Calculated properties

A (100) slab of ordered ZnSe0.8Te0.2 in I-4m2 (t_film = 6.2 Å) was studied in MACE-MPA-0 (machine-learned potential), where its surface energy equals 0.30 J/m2.

Within DFT-PBE, TaWN2 in Imm2 is found to have a cell volume per atom of 10.6 A^3/atom.

ordered In0.375Ga0.625As in Amm2 was studied in DFT-PBEsol (remark: doubtful: so small a gap may close between the k-points), where its calculated band gap equals 0.10 eV.

Within HSE06@PBE, a (11-20) slab of B2NP in R3m (t_film = 8.7 Å) is found to have an ionisation energy of 5.25 eV.

MoW2Sn6 in C222 was studied in PET-OMAD-S (machine-learned potential), where its incompressibility equals 142 GPa.

SnO in Pmn21 was studied in SCAN, where its CBM effective mass equals 0.33 m₀.

A (11-20) slab of ScVNO in R3m (t_film = 7.5 Å) was studied in DFT-PBEsol (remark: doubtful), where its mean nearest-neighbour distance equals 1.985 Å, its distance between the top and bottom atomic planes of the slab equals 6.129 Å and its minimum nearest-neighbour distance equals 1.877 Å.

Within SevenNet-0 (machine-learned potential), the (11-20) surface of Ga2PAs in P3m1 (3.9 Å film) is found to have a surface energy of 0.48 J/m2.

ZrTa2C3 in P-3m1 was studied in DFT-r2SCAN, where its DOS within ~0.2 eV of EF equals 0.272 states/eV per atom.

Within DFT-PBEsol, a neutral indium monovacancy (V_In) (site 1 of 2) in ordered InAl0.5Ga0.5S3 in R3 (30-atom host supercell, chemical potentials taken from the elemental phases) (remark: doubtful) is found to have a formation energy E_f of 3.75 eV.

Within DFT-PBEsol, a (11-20) slab of In2NP in P3m1 (t_film = 3.8 Å) is found to have a surface energy of 0.46 J/m2.

The (11-20) surface of Sn3C2Ge in P3m1 (5.7 Å film) was studied in DFT-PBEsol (remark: doubtful: it includes the strain energy of another functional's geometry), where its surface energy equals 0.54 J/m2.

Within rVV10, a neutral tin monovacancy (v_Sn) in VSnTe4 in P2/m (24-atom host supercell, chemical potentials taken from the elemental phases) is found to have a formation energy E_f of 1.00 eV.

Within PBE+D3(BJ), a (010) slab of CuAu in C2/m (t_film = 13.7 Å) is found to have a DOS within ~0.2 eV of EF of 0.352 states/eV per atom.

Within PBEsol+U, a substitutional gold impurity at the magnesium site (Au_Mg) (site 3 of 3) in Mg2ZnO3 in P-6m2 (1/16 substitution) is found to have a net spin magnetic moment per cell of 1 μB and a largest atomic spin magnetic moment of 0.345 μB.

SrCu2N2 in P2/m was studied in DFT-PBEsol, where its cell volume per atom equals 13.6 A^3/atom.

α-PbO2-type tin dioxide in Pbcn was studied in DFT-r2SCAN, where its length of lattice vector a equals 4.732 Å, its b-axis length equals 5.743 Å and its unit-cell edge length c equals 5.238 Å. Experiment gives it a = 4.714, b = 5.727, c = 5.214 Å (powder, X-ray diffraction, on the paper's own axes).

Within MACE-MPA-0 (machine-learned potential), a (100) slab of IrCuAl4 in I422 (t_film = 6.1 Å) is found to have a surface energy of 1.50 J/m2.

The (110) surface of CoTe2 in Pa-3 (8.9 Å film) was studied in DFT (LDA) (remark: doubtful: it includes the strain energy of another functional's geometry), where its surface energy equals 0.85 J/m2.

Within DFT-PBE, ordered Ba0.5Sr0.5SnO2 in P21 is found to have a calculated band gap of 1.68 eV.

InGaS2 in R3m was studied in PBE+D3(BJ), where its lowest q = 0 optical phonon frequency ν_opt (minus sign if imaginary) equals 58.12 cm-1.

Br substituting for Te (site 1 of 4) in BiSbSeTe2 in Cm (1 in 12) was studied in r²SCAN+rVV10 (remark: doubtful), where its net spin magnetic moment per cell equals 0.333 μB and its largest atomic spin magnetic moment equals 0.032 μB.

Within DFT-r2SCAN, a substitutional aluminum impurity at the lead site (Al_Pb) in Au2Pb in Fd-3m (1/8 substitution) is found to have a substitution energy of 0.96 eV.

Within HSEsol, a (001) slab of low cristobalite (silica) (t_film = 10.7 Å) is found to have a calculated band gap of 5.35 eV. In experiments on bulk SiO2 (phase not stated), the band gap is 9.0 eV (indirect).

A (11-20) slab of GaAlAsBi in R3m (t_film = 4.3 Å) was studied in DFT (LDA), where its ionisation energy equals 5.19 eV.

Within r²SCAN0, SnPN3 in Amm2 is found to have a calculated largest gap near EF of 3.692 eV and a calculated highest occupied to lowest unoccupied eigenvalue gap of 3.692 eV.

Within DFT-PBEsol, a (111) slab of Cu3Au-type VIr3 (t_film = 6.6 Å) is found to have a workfunction of 5.41 eV.

The (001) surface of Co in Fm-3m (15.8 Å film) was studied in EAM (force field), where its surface energy equals 2.47 J/m2. Experimentally, Co (Fm-3m) has a mean surface energy of 2.282 J/m² (high temperature, near melting point).

Within DFT-PBEsol, tetragonal Na3PS4 in P-421c is found to have an E_f of -0.91 eV atom⁻¹.

Within DFT-PBEsol, ordered NbAs0.625P0.375 in P1 is found to have a DOS within ~0.4 eV of EF of 0.285 states/eV per atom.

Within PBE+D4, a substitutional sulfur impurity at the arsenic site (S_As) (next to 1 Ga and 3 In) in InGaAlAs3 in P3m1 (1/12 substitution) is found to have a calculated largest gap near EF of 0.336 eV and a calculated highest occupied to lowest unoccupied eigenvalue gap of 0.000 eV.

A (11-20) slab of V2CO in R-3m (t_film = 5.9 Å) was studied in DFT-PBEsol, where its workfunction equals 3.93 eV.